When Cs₂Ge₃Se₈Zn in P2₁2₁2₁, #19 is calculated with BEEF-vdW, the unit cell dimension a is 7.780 angstrom, the cell length b is 13.559 angstrom and the unit cell dimension c is 18.197 angstrom. Measurements on Cs2Ge3Se8Zn (P212121) find a = 7.576, b = 12.619, c = 17.654 Å (293 K, diffraction, on the paper's own axes).
When scandium orthoaluminate perovskite is calculated with revPBE, the unit cell dimension a is 5.281 angstrom, the cell length b is 7.364 angstrom and the unit cell dimension c is 4.997 angstrom. When it is measured, a = 5.231, b = 7.2, c = 4.936 Å (293 K, diffraction, on the paper's own axes).
When AlN₃Ti₄ MAX phase is calculated with r2SCAN+D3, the atomic volume is 11.1 Å3/atom. Measurements on it find a volume of 11.33 Å³/atom (diffraction).
When orthorhombic zinc germanium dinitride in Pna2₁, #33 (at the r2SCAN geometry) is calculated with G0W0@r2SCAN, plus r2SCAN's shift by spin-orbit coupling, the calculated E_g is 3.45 eV. When it is measured, the band gap is 3.4 eV (direct).
We ran CAM-B3LYP on PRbSe₆ in Pca2₁, #29 (structure relaxed with r2SCAN+rVV10) and found that its calculated minimum direct band gap is 5.33 eV.
When CeNaP₂Se₆ in P2₁/c, #14 is calculated with vdW-DF-cx, the enthalpy of formation is -0.73 eV per atom.
When Cs2PdSe8 in I41/acd (on the r2SCAN+rVV10 structure) is calculated with HSE06, the calculated E_g is 2.05 eV.
We ran r²SCAN on zinc-blende ZnSe in F4̄3m, #216 and found that its orientation-averaged shear modulus G is 30.1 GPa, its orientation-averaged Young's modulus is 78.2 GPa, its Poisson coefficient ν in the isotropic approximation is 0.300, its C11 is 90.1 GPa, its C12 is 52.7 GPa and its C13 is 52.7 GPa. Experimentally, ZnSe (F-43m) has a shear modulus of 28.5 GPa (polycrystal), a Young's modulus of 70.3 GPa (polycrystal, CVD material), a Poisson's ratio of 0.28 (sphalerite, CVD material), a C11 of 85.7 GPa (cubic) and a C12 of 50.6 GPa (298 K).
When zinc-blende BeS in F-43m (on the r2SCAN structure) is calculated with CAM-B3LYP, the calculated minimum direct band gap is 9.91 eV.
We ran LDA on BBr₃O₇Pb₇ in C2/c, #15 and found that its calculated E_g is 1.60 eV.
We ran r²SCAN on CGeTi₂ MAX phase and found that its enthalpy of formation is -0.89 eV per atom.
When C15 Co₂Sc is calculated with PBE, the atomic volume is 13.7 Å3/atom. Experiment gives it a volume of 13.63 Å³/atom (diffraction).
When CsCl-type AgLa is calculated with r2SCAN+rVV10, the enthalpy of formation is -0.24 eV per atom.
We ran RPBE on CdCeCsSe₃ in Cmcm, #63 and found that its enthalpy of formation is -1.35 eV per atom.
We ran vdW-DF-cx on rubidium calcium trifluoride in Pm3̄m, #221 and found that its C33 is 110 GPa, its C44 is 20.5 GPa and its C66 is 20.5 GPa.
We ran PBE0 on Ge₃NaP₃ in Pmc2₁, #26 (at the r2SCAN geometry) and found that its calculated E_g is 2.45 eV. As measured, it has an optical gap of 2.06 eV (at an unstated temperature, by diffuse reflectance).